crystal & space group & system & expt. & method & remark & top optical phonon [cm⁻¹] \\
\hline
ZrAgZnIn & P4mm & - & - & HISS & without LO-TO splitting & 187 \\
alpha-AgGaO2 & R-3m & +3% shear strain between [11-20] and [0001] & unstrained AgGaO2 (3-layer polytype, R-3m): highest zone-centre phonon = 674 cm⁻¹ (powder, Raman) & hybrid DFT (HSE06) & without LO-TO splitting & 674 \\
hexagonal barium bromide & - & uniaxial [1-100] strain of +3%, laterally clamped & - & DFT-PBEsol & without LO-TO splitting & 133 \\
ZrV$_{2}$S$_{2}$Se$_{4}$ & C2/m & - & - & rVV10 & without LO-TO splitting & 349 \\
ordered PtSe$_{1.5}$Te$_{0.5}$ & P3m1 & uniaxial [1-100] strain of +2%, laterally clamped & - & rVV10 & without LO-TO splitting & 197 \\
Mg$_{2}$Cd$_{2}$ZnTe$_{5}$ & I-4m2 & - & - & DFT (r2SCAN) & without LO-TO splitting & 287 \\
Nb2V3Al & R-3m & - & - & DFT-PBEsol & without LO-TO splitting & 457 \\
ScHfRuCu & F-43m & - & - & hybrid DFT (HSE06) & without LO-TO splitting & 245 \\
O (oxygen) & C2/m & - & - & BEEF-vdW & without LO-TO splitting & 1547 \\
In$_{2}$Ga$_{2}$Se$_{3}$Te & Cm & (100) biaxial strain, ε = +2% & - & HSE06+D3(BJ) & without LO-TO splitting & 289 \\
Bi$_{2}$SbS & R-3m & - & - & DFT (r2SCAN) & without LO-TO splitting & 164 \\
MgF2 & Pa-3 & - & MgF2 (P42/mnm): highest zone-centre phonon = 515 cm⁻¹ (polarized Raman scattering at room temperature) & DFT-PBEsol & without LO-TO splitting & 459 \\
Cu$_{2}$Ga$_{3}$ & P-3m1 & uniaxial [0001] strain of +2.25%, laterally clamped & - & DFT (r2SCAN) & without LO-TO splitting & 205 \\
Ba4Cl3FAt4 & I-42m & - & - & rVV10 & without LO-TO splitting & 205 \\
ordered Cd$_{0.625}$Hg$_{0.375}$S & P3m1 & (0001) biaxial strain, ε = -3% & - & PET-MAD-S 1.6+D3(BJ) (machine-learned potential) & without LO-TO splitting & 322 \\
CsSnFBr$_{2}$ & P2$_{1}$/m & at p = 1.5 GPa & - & MACE-MPA-0 (machine-learned potential) & without LO-TO splitting & 413 \\
CuV$_{2}$O$_{6}$ (copper metavanadate) & P-1 & ε_[001] = +0.5%, uniaxial & - & MACE-MPA-0+D3(BJ) (machine-learned potential) & without LO-TO splitting & 844 \\
NaIn3 & I4/mmm & - & - & AM05 & without LO-TO splitting & 176 \\
InAl$_{4}$N$_{2}$As$_{3}$ & R3m & constrained to the InAl$_{4}$N$_{2}$P$_{3}$ lattice & - & DFT-PBEsol & without LO-TO splitting & 722 \\
BaCuTe$_{2}$ & I-4m2 & - & - & DFT-PBEsol & without LO-TO splitting & 180 \\
AlGa$_{2}$P$_{2}$Sb & Cm & - & - & DFT (LDA) & without LO-TO splitting & 433 \\
TiZrV$_{2}$Si$_{2}$ & I4mm & - & - & MACE-MPA-0 (machine-learned potential) & without LO-TO splitting & 361 \\
W$_{2}$CuNi & P4/mmm & - & - & PET-OMat-S (machine-learned potential) & without LO-TO splitting & 234 \\
ordered Sn$_{0.75}$Ge$_{0.25}$Se & Cm & at p = 1 GPa & - & DFT-PBEsol & without LO-TO splitting & 226 \\
tetragonal LaVO4 & I41/amd & at 3 GPa & LaVO4 (monoclinic monazite, P21/c) at ambient pressure: highest zone-centre phonon = 874.1 cm⁻¹ (powder, 300 K, Raman spectroscopy) & DFT-PBEsol & without LO-TO splitting & 888 \\
B2 ScRh & Pm-3m & - & - & PET-OMAD-S (machine-learned potential) & without LO-TO splitting & 197 \\
LiBaN & P42/mmc & - & - & DFT-PBEsol & without LO-TO splitting & 527 \\
ordered Sn$_{0.3}$Si$_{0.7}$ & Imm2 & - & - & PET-MAD-S 1.6 (machine-learned potential) & without LO-TO splitting & 477 \\
BaLiCu$_{2}$ & R3m & - & - & hybrid DFT (HSE06) & without LO-TO splitting & 318 \\
ZrVAl$_{2}$ & I4/mmm & - & - & PET-MAD-S 1.6 (machine-learned potential) & without LO-TO splitting & 317 \\
PbBi$_{2}$ZrO$_{6}$ & R3 & - & - & DFT (r2SCAN) & without LO-TO splitting & 600 \\
ordered HgS$_{0.25}$Se$_{0.25}$Te$_{0.5}$ & I-42m & - & - & DFT (r2SCAN) & without LO-TO splitting & 228 \\